DFT results

crystal	space group	case	expt.	theory	computed band gap [eV]
orthorhombic AlBa	Imma	-	-	DFT-PBEsol	0.00
orthorhombic TiSrSi₂O₇	Cmcm	-0.75% strain applied along the [001] axis	-	HISS	6.87
monoclinic germanium oxide	Cc	-	GeO2 (rutile, P42/mnm): band gap = 4.68 eV (10 K, optical absorption)	DD-RSH-CAM	8.47
rhombohedral HgMgO₂	R3̄m	-	-	r2SCANh	3.05
CsKLuInCl6	R3	-	-	optB88-vdW	3.45
Mg3Sn3Zn2O8	P4mm	-	-	DFT-HSE06	1.38
rhombohedral SnCd₄Te₅	R3̄m	lattice fixed to that of Pb₄SnTe₅	-	DFT-HSE06	0.00
BaCaGa	P4/nmm	-	-	vdW-DF3-opt2	0.00
monoclinic Ni₂Y₂CSi₂	C2/m	P = 1.5 GPa	-	optB88-vdW	0.00
rhombohedral niobium(IV) telluride	R3m	-	NbTe2 (phase not stated): band gap = 0 eV (metallic, no gap)	DFT-r2SCAN	0.00
2H-CuGaO2	P63/mmc	-	CuGaO2 (phase not stated): optical gap = 3.6 eV (direct absorption edge, at F and L points)	DFT (LDA)	0.88
tetragonal ZnCdSi₂As₄	I4̄	-	-	PBE0	2.31
hexagonal Cu₂Pt₃Ca	P6/mmm	-	-	WC+SOC	0.00
rhombohedral BTe	R3̄m	-	-	DFT (LDA)	1.32
monoclinic SnPbSSe	P2/m	-	-	HISS	0.18
hexagonal CoWP	P6̄2m	-	-	DFT-HSE06	0.00
antiperovskite La3InO	Pm-3m	+2.25% uniaxial strain along [110], other dimensions held	unstrained La3InO (perovskite, Pm-3m): band gap = 0 eV (a metal, no gap)	r2SCAN+D4	0.00
cubic K₃SeO₄H	P4̄3m	-	-	DFT-PBEsol	2.66
CeCuSi	P63/mmc	-	-	DFT-HSE06	0.00
orthorhombic Hg₂MgTe₃	Imm2	P = 4 GPa	-	DD-RSH-CAM	1.45
monoclinic ZnCdMg₂SeS₃	Pm	-	-	DFT-PBEsol	1.84
tetragonal Al₄InN₅	I4̄m2	-	Al0.8In0.2N (alloy, P63mc): band gap = 4.24 eV (film, along c, 300 K, spectroscopic ellipsometry)	DD-r2SCANH	4.23
triclinic SnCdNa₂SeS₃	P1	-	-	DSH	3.68
trigonal Ga₄TeS₃	P3m1	under biaxial strain of -0.75% in the (0001) plane	-	rVV10	0.00